Computed values

[r2SCAN] zirconium vanadium cobalt germanide ZrV3Co4Ge4 in Pm, #6: energy of formation = -0.33 eV/atom
[MS-B86bl] ordered SrZn2Sn0.25Ge0.25Si1.5 in I-42m, #121, 2.5 GPa: density of states within about 0.4 eV of the Fermi level = 0.172 states/eV per atom
[AM05] strontium platinum bromide SrPtBr6 in R-3, #148: mean electron mass = 1.77 m_e
[HSE06] strontium lanthanum zinc silicide SrLaZn2Si2 in P-3m1, #164, biaxially strained by +2.25% in the (0001) plane, cell otherwise fixed: density of states within about 0.2 eV of the Fermi level = 0.319 states/eV per atom
[DSH] COS in R3m, #160: theoretical band gap = 8.74 eV
[PET-OMat-S (machine-learned potential)] bismuth fluoride BiF3 in P63/mmc, #194: volume = 13.3 Å³/atom; vs lab value: BiF3 (Fm-3m): volume = 12.10 Å³/atom (295 K, diffraction)
[PBEsol] ScHfBi intermetallic in P4/nmm, #129 (remark: without LO-TO splitting): top optical phonon = 209 cm-1
[LDA] MoCr4Ga intermetallic in F-43m, #216: density of states within about 0.2 eV of the Fermi level = 0.664 states/eV per atom
[PBEsol] V4CrMn3 in P4/mmm: density of states within about 0.2 eV of the Fermi level = 0.643 states/eV per atom
[WC] Ti3NbCu2 intermetallic in P4/mmm, #123: density of states within about 0.2 eV of the Fermi level = 1.456 states/eV per atom
[rev-vdW-DF2] TaPt2Se4Te2 in Cm: mean distance from the Ta site to its 8 nearest neighbours = 2.769 Å
[vdW-DF] hafnium chromium silicide Hf2CrSi2 in C2/m, #12, ferromagnetic order: density of states within about 0.4 eV of the Fermi level = 0.652 states/eV per atom, spin polarisation near the Fermi level = 5.65 %, largest spin moment on one atom = 1.134 μB
[r2SCAN] In4N2AsSb in P-4m2, #115, under uniaxial strain of +1.5% in the [100] direction, other dimensions fixed: mean distance to the nearest neighbour = 2.371 Å, shortest distance from As to its first shell of neighbours = 2.585 Å, longest distance from As to its first shell of neighbours = 2.588 Å
[PBEsol] Nb5WCo4 in P4/mmm, -0.75% uniaxial strain along [001]: volume = 14.3 Å³/atom
[MACE-MPA-0 (machine-learned potential)] Ni8Mg in I4/mmm: lowest optical phonon at the zone centre (negative if imaginary) = 139.1 cm⁻¹
[LDA] Cd2TeCl2 in P-3m1, #164: volume = 24.4 Å³/atom
[r²SCAN+D3(BJ)] C10H12N2 in Cc, #9: volume = 8.5 Å³/atom; vs lab value: volume = 8.86 Å³/atom (100 K, diffraction)
[PBEsol] Co4NiAl5 intermetallic in P4/mmm, #123: lowest optical phonon at the zone centre (negative if imaginary) = 107.4 cm⁻¹
[HSE06] CdGa4P4S in R3m: theoretical smallest direct gap = 2.426 eV
[PBEsol] La4N2O3 in C2/m, #12, biaxially strained by +2.4% in the (001) plane, cell otherwise fixed: energy relative to the unstrained cell = 12.96 meV/atom, mean in-plane stress, positive in tension = 4.479 GPa
[PBEsol] LuIn2 intermetallic in P6/mmm, #191: density of states within about 0.2 eV of the Fermi level = 0.389 states/eV per atom, mean Fermi velocity = 6.544 10⁵ m/s
[rSCAN] magnesium beryllium selenide MgBe3Se4 in P-43m, #215: theoretical band gap = 3.21 eV
[PBEsol] ruthenium cobalt lead oxide RuCoPbO6 in P312, #149, uniaxial strain ∥ [0001]: -1.5%: net moment = 0.11 μB/atom
[r2SCAN] NiAu8 in I4/mmm: volume = 16.8 Å³/atom